First-principles data

Q: What does GGA-PBEsol give for rhombohedral Cd$_2$Zn$_3$Ga$_3$ (space group R32, #155)?
A: The density ρ is 7.424 g/cm3, the mean nearest-neighbour (NN) spacing is 2.675 angstrom, the cell parameter a is 7.208 angstrom, the cell length c is 9.398 angstrom and the mean distance between the cadmium site and the 12 closest atoms is 2.912 angstrom.

Task: estimate the rev-vdW-DF2 result for Hf3SeTe5 (space group P3m1).
Answer: density ρ 7.959 g/cm3, mean nearest-neighbour (NN) spacing 2.837 angstrom, cell parameter a 3.894 angstrom, cell length c 19.89 angstrom and mean distance between the hafnium site and the 6 closest atoms 2.849 angstrom

Task: estimate the r²SCAN result for trigonal CsAsO$_2$ (caesium metaarsenite) (space group P3$_1$21, #152).
Answer: density ρ 4.424 g/cm3, mean nearest-neighbour (NN) spacing 2.060 angstrom, cell parameter a 6.343 angstrom, cell length c 7.750 angstrom and mean distance between the arsenic site and the 2 closest atoms 1.698 angstrom

Task: estimate the r²SCAN result for orthorhombic BaAgAlGa$_2$ (space group Imm2, #44).
Answer: density ρ 5.961 g/cm3, mean nearest-neighbour (NN) spacing 2.824 angstrom, cell parameter a 4.438 angstrom, lattice constant b 4.469 angstrom, cell length c 11.56 angstrom and mean distance between the aluminum site and the 4 closest atoms 2.685 angstrom

Q: What does r²SCAN+D3(BJ) give for monoclinic ZrTiVTe$_6$ (space group Cm, #8) (remark: not the ground state)?
A: The density ρ is 6.144 g/cm3, the mean nearest-neighbour (NN) spacing is 2.773 angstrom, the cell parameter a is 17.56 angstrom, the lattice constant b is 3.795 angstrom, the cell length c is 8.210 angstrom and the lattice parameter β (conventional cell) is 109.3 deg.

Q: What does GGA-PBEsol give for Sr2UMnO6 (space group Fm-3m)?
A: The density ρ is 6.843 g/cm3, the mean nearest-neighbour (NN) spacing is 2.183 angstrom, the cell parameter a is 8.181 angstrom and the mean distance between the manganese site and the 6 closest atoms is 1.992 angstrom.
Experiment gives Sr2UMnO6 (distorted perovskite, P21/c) a density of 6.6 g/cm³ (from lattice constant, X-ray).

Q: What does r²SCAN give for rhombohedral PdCu$_2$In$_2$ (space group R$\bar{3}$m, #166)?
A: The density ρ is 9.514 g/cm3, the mean nearest-neighbour (NN) spacing is 2.669 angstrom, the cell parameter a is 4.416 angstrom, the cell length c is 14.36 angstrom and the mean distance between the indium site and the 14 closest atoms is 2.949 angstrom.

Q: What does GGA-PBEsol give for CaAgSn2 (space group P4/nmm)?
A: The density ρ is 6.715 g/cm3, the mean nearest-neighbour (NN) spacing is 3.024 angstrom, the cell parameter a is 4.493 angstrom, the cell length c is 9.441 angstrom and the average distance from the Sn site to its first coordination shell is 3.261 angstrom.

Task: estimate the r²SCAN result for NaC (space group Immm).
Answer: density ρ 1.657 g/cm3, mean nearest-neighbour (NN) spacing 1.921 angstrom, cell parameter a 4.118 angstrom, lattice constant b 5.397 angstrom, cell length c 6.315 angstrom and minimum distance from Na to any other atom 2.587 angstrom
In experiments on NaC (Immm), a = 4.189, b = 5.386, c = 6.401 Å (diffraction, on the paper's own axes). In experiments on NaC (I41/acd), the density is 1.6 g/cm³ (X-ray).

Q: What does GGA-PBEsol give for tetragonal Sc$_2$Ni$_3$MnGe$_4$ (space group P$\bar{4}$m2, #115)?
A: The density ρ is 6.904 g/cm3, the mean nearest-neighbour (NN) spacing is 2.434 angstrom, the cell parameter a is 3.816 angstrom, the cell length c is 10.10 angstrom and the mean distance between the scandium site and the 16 closest atoms is 3.045 angstrom.

Q: What does r²SCAN give for monoclinic Y$_3$La$_3$Ta$_2$O$_{14}$ (space group C2, #5)?
A: The density ρ is 6.704 g/cm3, the mean nearest-neighbour (NN) spacing is 2.119 angstrom, the cell parameter a is 10.74 angstrom, the lattice constant b is 7.669 angstrom, the cell length c is 7.634 angstrom and the lattice parameter β (conventional cell) is 90.02 deg.

Task: estimate the HSE result for Ba3GeTe4 (space group P4/mmm).
Answer: density ρ 5.161 g/cm3, mean nearest-neighbour (NN) spacing 3.280 angstrom, cell parameter a 4.845 angstrom, cell length c 13.64 angstrom and mean distance between the tellurium site and the 6 closest atoms 3.422 angstrom

Q: What does rVV10 give for monoclinic AsOF (space group P2$_1$, #4)?
A: The density ρ is 3.731 g/cm3, the mean nearest-neighbour (NN) spacing is 1.833 angstrom, the cell parameter a is 3.960 angstrom, the lattice constant b is 4.494 angstrom, the cell length c is 5.525 angstrom and the lattice parameter β (conventional cell) is 95.64 deg.

Q: What does r²SCAN give for hexagonal BaHgIn (space group P6$_3$/mmc, #194)?
A: The density ρ is 7.603 g/cm3, the mean nearest-neighbour (NN) spacing is 3.209 angstrom, the cell parameter a is 5.158 angstrom, the cell length c is 8.583 angstrom and the mean distance between the indium site and the 3 closest atoms is 2.978 angstrom.

Q: What does r²SCAN give for orthorhombic MgIr$_2$N$_6$ (space group Cmmm, #65)?
A: The density ρ is 7.977 g/cm3, the mean nearest-neighbour (NN) spacing is 1.914 angstrom, the cell parameter a is 6.575 angstrom, the lattice constant b is 6.707 angstrom, the cell length c is 9.304 angstrom and the mean distance between the nitrogen site and the 3 closest atoms is 2.030 angstrom.

Task: estimate the r²SCAN result for tetragonal Pt$_2$NiAl$_3$ (space group I$\bar{4}$2d, #122).
Answer: density ρ 8.911 g/cm3, mean nearest-neighbour (NN) spacing 2.518 angstrom, cell parameter a 5.858 angstrom and cell length c 11.51 angstrom

Task: estimate the r²SCAN result for FeCo3Ni4 (space group Immm).
Answer: density ρ 9.006 g/cm3, mean nearest-neighbour (NN) spacing 2.450 angstrom, cell parameter a 3.485 angstrom, lattice constant b 3.558 angstrom, cell length c 13.90 angstrom and mean distance between the cobalt site and the 12 closest atoms 2.483 angstrom

Task: estimate the GGA-PBEsol result for trigonal Co$_6$Pt$_2$SiGe$_3$ (space group P3m1, #156).
Answer: density ρ 11.28 g/cm3, mean nearest-neighbour (NN) spacing 2.362 angstrom, cell parameter a 3.952 angstrom, cell length c 10.77 angstrom and average distance from the Pt site to its first coordination shell 2.784 angstrom

Task: estimate the r²SCAN result for hexagonal ScAuNiGa (space group P6$_3$mc, #186).
Answer: density ρ 9.454 g/cm3, mean nearest-neighbour (NN) spacing 2.596 angstrom, cell parameter a 4.215 angstrom, cell length c 8.454 angstrom and mean distance between the gold site and the 11 closest atoms 2.771 angstrom

Task: estimate the r²SCAN result for Nb3Pt2 (space group I4/mmm).
Answer: density ρ 13.02 g/cm3, mean nearest-neighbour (NN) spacing 2.750 angstrom, cell parameter a 3.358 angstrom, cell length c 15.13 angstrom and mean distance between the platinum site and the 14 closest atoms 2.980 angstrom

Q: What does rev-vdW-DF2 give for monoclinic NbPt$_2$Se$_3$Te$_3$ (space group Cm, #8)?
A: The density ρ is 8.260 g/cm3, the mean nearest-neighbour (NN) spacing is 2.601 angstrom, the cell parameter a is 19.16 angstrom, the lattice constant b is 3.767 angstrom, the cell length c is 6.142 angstrom and the lattice parameter β (conventional cell) is 90.22 deg.

Task: estimate the r²SCAN result for monoclinic Sc$_3$Ni$_4$Zn$_2$ (space group C2/m, #12).
Answer: density ρ 6.307 g/cm3, mean nearest-neighbour (NN) spacing 2.509 angstrom, cell parameter a 7.580 angstrom, lattice constant b 4.422 angstrom, cell length c 7.945 angstrom and lattice parameter β (conventional cell) 98.30 deg

Q: What does r²SCAN give for monoclinic AuCuIn$_2$Se$_2$Te$_2$ (space group C2, #5)?
A: The density ρ is 6.496 g/cm3, the mean nearest-neighbour (NN) spacing is 2.554 angstrom, the cell parameter a is 8.652 angstrom, the lattice constant b is 12.26 angstrom, the cell length c is 6.120 angstrom and the lattice parameter β (conventional cell) is 134.7 deg.

Task: estimate the GGA-PBEsol result for cubic MnRuRhGe (space group F$\bar{4}$3m, #216) (-2% biaxial strain parallel to (001)).
Answer: density ρ 10.56 g/cm3, mean nearest-neighbour (NN) spacing 2.569 angstrom, d$_{min}$(Ru–first shell) 2.569 angstrom, longest Ru–neighbour distance in the first coordination sphere 2.569 angstrom and strain component in the direction normal to (001) 2.470 %

Q: What does r²SCAN give for tetragonal SrRh$_2$SiGe (space group P4/nmm, #129)?
A: The density ρ is 7.242 g/cm3, the mean nearest-neighbour (NN) spacing is 2.614 angstrom, the cell parameter a is 4.245 angstrom, the cell length c is 10.03 angstrom and the minimum distance from Rh to any other atom is 2.432 angstrom.

Task: estimate the rVV10 result for monoclinic Ti$_2$ZrMoTe$_8$ (space group P2/m, #10).
Answer: density ρ 6.358 g/cm3, mean nearest-neighbour (NN) spacing 2.818 angstrom, cell parameter a 6.661 angstrom, lattice constant b 3.823 angstrom, cell length c 13.37 angstrom and lattice parameter β (conventional cell) 90.16 deg

Q: What does r²SCAN give for cubic perovskite lanthanum scandium oxide?
A: The density ρ is 5.770 g/cm3, the mean nearest-neighbour (NN) spacing is 2.196 angstrom, the cell parameter a is 4.056 angstrom and the mean distance between the scandium site and the 6 closest atoms is 2.028 angstrom.
Measurements on LaScO3 (perovskite, Pnma) find a density of 5.786 g/cm³ (from unit-cell volume).

Q: What does r²SCAN+rVV10 give for tetragonal Ni$_5$TiS$_2$ (space group I4/mmm, #139)?
A: The density ρ is 6.205 g/cm3, the mean nearest-neighbour (NN) spacing is 2.280 angstrom, the cell parameter a is 3.556 angstrom, the cell length c is 17.16 angstrom and the mean distance between the titanium site and the 12 closest atoms is 2.521 angstrom.

Q: What does r²SCAN give for Mn3Pd5 (space group P4/mmm) (spins alternating (110) planes)?
A: The density ρ is 9.768 g/cm3 and the mean nearest-neighbour (NN) spacing is 2.669 angstrom.

Task: estimate the r²SCAN result for Au3AsS4 (space group Pmn21).
Answer: density ρ 6.460 g/cm3, mean nearest-neighbour (NN) spacing 2.316 angstrom, cell parameter a 7.547 angstrom, lattice constant b 8.839 angstrom, cell length c 6.120 angstrom and mean distance between the gold site and the 4 closest atoms 2.512 angstrom

Task: estimate the GGA-PBEsol result for orthorhombic Mn$_2$Fe$_4$PtNi$_5$ (space group Pmm2, #25).
Answer: density ρ 10.09 g/cm3, mean nearest-neighbour (NN) spacing 2.446 angstrom, cell parameter a 2.532 angstrom, lattice constant b 3.542 angstrom, cell length c 15.08 angstrom and mean distance between the platinum site and the 12 closest atoms 2.596 angstrom

Q: What does GGA-PBEsol give for tetragonal EuCu$_2$Ga$_2$ (space group P4/nmm, #129)?
A: The density ρ is 8.011 g/cm3, the mean nearest-neighbour (NN) spacing is 2.582 angstrom, the cell parameter a is 4.159 angstrom, the cell length c is 10.03 angstrom and the mean distance between the europium site and the 16 closest atoms is 3.218 angstrom.